rock salt GaN in Fm-3m, cubic, (110)-plane biaxial strain: +1.5% by DFT-LDA -> lowest optical phonon at the zone centre (negative if imaginary) 160.5 cm⁻¹
OsMn2Si in Pmmm, orthorhombic by PET-OMat-S (machine-learned potential) -> volume 12.3 Å³ per atom
SrNaSb in F-43m, cubic by r²SCAN -> calculated band gap 2.01 eV
SrAg4Sb2 in R-3m, +3% uniaxial strain along [11-20] by PET-OMat-S (machine-learned potential) -> volume 24.1 Å³ per atom; vs measured: unstrained SrAg4Sb2 (R-3m): volume = 23.19 Å³/atom (295 K, diffraction)
Al2Ga5P3Sb4 in R3m, rhombohedral, at a pressure of 6 GPa by GGA-PBEsol (remark: without LO-TO splitting) -> highest zone-center phonon 471 cm⁻¹
BiCuOTe in P4/nmm, tetragonal, [100] axis strained uniaxially by -0.75% by HSE -> calculated smallest direct gap 0.771 eV, energy relative to the unstrained cell 0.376 meV/atom, uniaxial stress, positive in tension -0.826 GPa
TaAg3SSe3 in R3m, rhombohedral, (0001)-plane biaxial strain: -0.75% by rev-vdW-DF2 -> energy relative to the unstrained cell 0.248 meV/atom, mean in-plane stress, positive in tension -0.180 GPa
ScSb3Se2Te4 in R3m by r²SCAN+D3(BJ) (remark: without LO-TO splitting) -> highest zone-center phonon 244 cm⁻¹
GaNiFeMn in F-43m, cubic, at a pressure of 2.5 GPa by HSE (remark: doubtful: the run may have ended in a false, metastable or unconverged electronic or spin state; without LO-TO splitting) -> highest zone-center phonon 258 cm⁻¹
Sn3SeTe2 in P-3m1, trigonal by PET-OMAD-S (machine-learned potential) -> formation energy -0.34 eV per atom
AlGa2In3N6 in P3m1, trigonal by GFN1-xTB (tight binding) -> elastic constant C44 29.10 GPa, Poisson's ratio (Hill average) 0.319, Vickers hardness (empirical estimate) 5.389 GPa, longitudinal speed of sound in a polycrystal 4.940 km/s, transverse speed of sound in a polycrystal 2.548 km/s, elastic Debye temperature 344.6 K
PbIn4S3 in I4/mmm, tetragonal by r²SCAN+SOC -> density of states within about 0.2 eV of the Fermi level 0.259 states/eV per atom
AlLu2ScO6 in C2/m, monoclinic by r²SCAN -> formation energy -3.64 eV per atom
CdAu in P4/mmm, tetragonal by r²SCAN -> volume 18.8 Å³ per atom; vs measured: CdAu (Pm-3m): volume = 18.30 Å³/atom (diffraction)
Ba3CaBiTe2Br in Immm by HSE -> volume 41.0 Å³ per atom
ZnAgNiY in R3m, rhombohedral by r²SCAN -> volume 18.3 Å³ per atom